DFT results

Calculations on CuGe3Se3Te (P4/mmm, tetragonal) with PBEsol yield a cell volume per atom of 21.0 Å^3/atom.
Calculations on HfGe2SiO8 (Imm2, orthorhombic) (at 4 GPa) with PET-OMat-S (machine-learned potential) yield a cell volume per atom of 9.9 Å^3/atom.
With PBEsol, we obtain for Bi3TiAl2O9 (P4/mmm) (at 12 GPa) a cell volume per atom of 10.6 Å^3/atom.
Calculations on InTe (P63/mmc) (-2.4% biaxial strain in the (0001) plane) with PET-MAD-S 1.6+D3(BJ) (machine-learned potential) yield a cell volume per atom of 34.2 Å^3/atom. In the lab, unstrained InTe (Fm-3m) shows a volume of 29.22 Å³/atom (diffraction).
With PBE, we obtain for TiCrC2 (R-3m, rhombohedral) (under uniaxial strain of +2% in the [11-20] direction) (remark: doubtful) a cell volume per atom of 9.3 Å^3/atom.
Calculations on CuTlF4 (R-3m, rhombohedral) with SevenNet-0 (machine-learned potential) yield a cell volume per atom of 13.6 Å^3/atom.
With MACE-MPA-0+D3(BJ) (machine-learned potential), we obtain for ordered Ta0.5Nb0.5P (Imm2, orthorhombic) a cell volume per atom of 15.0 Å^3/atom.
With MACE-MPA-0 (machine-learned potential), we obtain for wurtzite AlN (P6_3mc, hexagonal) a cell volume per atom of 10.7 Å^3/atom. Experiment gives AlN (P63mc) a volume of 10.43 Å³/atom (diffraction).
With PET-OMAD-S (machine-learned potential), we obtain for Hf5ZrN6 (C2/m, monoclinic) (-2% (001) biaxial strain) a cell volume per atom of 11.2 Å^3/atom.
With PBE, we obtain for YAlN2 (P-4m2, tetragonal) (Pm configuration, 67% heteroatomic pairs) a cell volume per atom of 14.2 Å^3/atom.
Calculations on w-BN (+0.8% (10-10) biaxial strain) with r²SCAN+D3(BJ)-ATM yield a cell volume per atom of 6.0 Å^3/atom. Experimentally, unstrained BN (F-43m) has a volume of 5.91 Å³/atom (diffraction).
With PET-OMAD-S (machine-learned potential), we obtain for ordered W0.6Mo0.4Si2 (C2/m, monoclinic) a cell volume per atom of 13.3 Å^3/atom.
With PET-MAD-S 1.6 (machine-learned potential), we obtain for TiMoGeSi3 (C2, monoclinic) (-0.75% (001) biaxial strain) a cell volume per atom of 13.8 Å^3/atom.
Calculations on chalcopyrite ZnGeP2 with CHGNet 0.3.0 (machine-learned potential) yield a cell volume per atom of 20.7 Å^3/atom. In experiments on ZnGeP2 (I-42d), the volume is 20.05 Å³/atom (diffraction).
Calculations on TiPb2O6 (C222, orthorhombic) with PBEsol yield a cell volume per atom of 23.7 Å^3/atom.
With PET-OMAD-S (machine-learned potential), we obtain for B3AlN2As2 (P3m1, trigonal) a cell volume per atom of 11.1 Å^3/atom.